Computed values

At the PET-MAD-S 1.6 (machine-learned potential) level, CdTlF6 (space group R-3) (remark: doubtful: it relaxed to a cell whose proportions differ from the given one's by over 8%) shows an average volume per atom of 15.1 A^3/atom. At the HSE06+BSE level, cristobalite-type AlPO4 (space group I-4) (+2.25% uniaxial strain along [100]) shows an exciton binding energy (lowest direct state) of 1.567 eV and a refractive index n at 589 nm with electron-hole interaction of 1.539. As measured, unstrained AlPO4 (berlinite) has a refractive index of 1.529 (at 589 nm, single tabulated index). At the DFT (PBEsol) level, Pd2AgB (space group R3m) shows a DOS near EF (about ±0.2 eV) of 0.239 states/eV per atom, an average vF of 8.076 10⁵ m/s, a GH of 33.30 GPa, a polycrystalline Young's modulus (Hill) of 92.79 GPa, a C11 of 170.2 GPa and a C12 of 111.5 GPa. According to DFT (r2SCAN), monoclinic NbP2 (space group #12) (+3.6% uniaxial strain along [010], other dimensions held) has a mean nearest-neighbour distance of 2.478 Å, a shortest P nearest-neighbour distance of 2.204 Å and a d_max from P to its first coordination shell of 2.955 Å. According to rVV10, monoclinic Mo3SSe4Te (space group #8) (-3.6% biaxial strain in the (100) plane) has a calculated minimum vertical band gap of 1.161 eV. According to DD-RSH-CAM, ScIn2YN4 (space group R3m) has a calculated band-gap energy of 2.35 eV. According to DFT (PBEsol), cubic Sr2ScAlO6 (space group #225) has a DOS near EF (about ±0.2 eV) of 0.806 states/eV per atom, a GH of 65.03 GPa, a polycrystalline Young's modulus (Hill) of 170.0 GPa, a C11 of 282.2 GPa, a C12 of 79.47 GPa and a C44 of 47.94 GPa. According to PET-OMAD-S (machine-learned potential), tetragonal AgCuHgPbSe4 (space group #82) has an average volume per atom of 26.4 A^3/atom. At the SCAN+rVV10 level, orthorhombic BiInS3 (space group #36) shows an electron effective mass m* of 0.58 m₀. According to HISS, CuAgB2S2Se2 (space group C2) (-1.6% biaxial strain in the (010) plane) has a calculated minimum vertical band gap of 3.309 eV. According to DFT (r2SCAN), tetragonal ordered In0.25Al0.75P (space group #139) has a mass per unit volume of 3.830 g/cm³, a mean nearest-neighbour distance of 2.532 Å, a lattice constant a of 5.176 Å, a unit-cell edge length c of 10.35 Å and an average distance from the P site to its 6 nearest neighbors of 2.589 Å. At the DFT (PBEsol) level, InGa5PSb5 (space group P3m1) (on the lattice of InGa5PAs5) shows a calculated band-gap energy of 0.00 eV. According to r2SCAN+SOC, tetragonal MnRh2Al3 (space group #123) has a DOS near EF (about ±0.2 eV) of 0.283 states/eV per atom, a maximum spin magnetic moment on a single atom of 2.965 μB and a magnitude of the largest atomic orbital magnetic moment of 0.004 μB. At the PET-OMat-S (machine-learned potential) level, rhombohedral In6AlSb7 (space group #160) shows a bulk modulus K of 41 GPa. At the GAM level, tetragonal HfZrSn2Te8 (space group #119) shows an enthalpy of formation of -0.04 eV atom⁻¹. According to DFT (PBEsol), ZrCoNiSi2 (space group I-4m2) (-2% uniaxial strain along [001]) has a softest optical mode frequency at q = 0 (negative if unstable) of 171.9 cm^-1. According to vdW-DF-cx, tetragonal LaPt2In2B (space group #123) has a DOS near EF (about ±0.2 eV) of 0.610 states/eV per atom. At the rMS-RPBEl level, Ni2Te (space group Cmcm) shows a DOS near EF (about ±0.2 eV) of 1.071 states/eV per atom. At the DFT (PBEsol) level, trigonal Rb6OTe2 (space group #164) (on the lattice of Cs6OTe2) (remark: without LO-TO splitting) shows a top zone-centre optical mode of 232 cm^-1. According to r2SCAN+D3(BJ), orthorhombic ordered W0.5Mo0.5S2 (space group #38) has a lattice constant a of 3.176 Å, a lattice parameter b of 12.55 Å, a unit-cell edge length c of 5.482 Å, a mass per unit volume of 6.204 g/cm³ and a mean nearest-neighbour distance of 2.399 Å. At the WC level, orthorhombic Mg2LaYPd2Si4 (space group #21) shows an average volume per atom of 18.4 A^3/atom. At the hybrid DFT (HSE06) level, hexagonal Al5C3N (space group #186) shows a calculated band-gap energy of 1.62 eV. As measured, Al5C3N (alloy, P63/mmc) has a band gap of 2.2 eV. According to SevenNet-l3i5 (machine-learned potential), ThCr2Si2-type BaRh2As2 (space group #139) has an average volume per atom of 22.0 A^3/atom. At the PET-OMat-S (machine-learned potential) level, MoSi2-type Au2Al shows a softest optical mode frequency at q = 0 (negative if unstable) of 76.13 cm^-1. At the DFT (r2SCAN) level, tetragonal Cu2ZnGeTe4 (space group #121) (-4.5% uniaxial strain along [110], other dimensions held) (remark: without LO-TO splitting) shows a top zone-centre optical mode of 236 cm^-1. According to DFT (r2SCAN), CuAl2-type FeGe2 (+2.4% biaxial strain in the (110) plane, other dimensions held) has a softest optical mode frequency at q = 0 (negative if unstable) of 116.0 cm^-1. At the PET-OMAD-S (machine-learned potential) level, monoclinic Zn4SSe2Te (space group #12) shows an average volume per atom of 19.0 A^3/atom. At the GFN1-xTB (tight binding) level, tetragonal ordered Si0.1Ge0.9 (space group #119) (-0.8% uniaxial strain along [110]) shows an elastic strain energy of 0.332 meV per atom and a stress along the uniaxial loading direction (positive for tension) of -0.564 GPa. At the G0W0+BSE level, wolframite-type GaTaO4 (space group #13) (+2.4% biaxial strain in the (001) plane, other dimensions held) (remark: doubtful: the k-points may have missed a band edge, or a crossing of bands) shows an exciton binding energy (lowest direct state) of 0.551 eV. At the r2SCAN+D3(BJ)-ATM level, Cs4Cu3AgPo4 (space group I-42m) (remark: doubtful: the cell and its end members may not have kept one structure) shows a mixing energy relative to CsAgPo and CsCuPo in the P4/nmm structure of 7.086 meV per atom. At the r2SCANh level, tetragonal ordered AlP0.5As0.5 (space group #115) shows a calculated band-gap energy of 2.05 eV. According to DFT (r2SCAN), hexagonal PtNi5 (space group #187) has a total magnetic moment per atom of 0.68 μ_B/atom.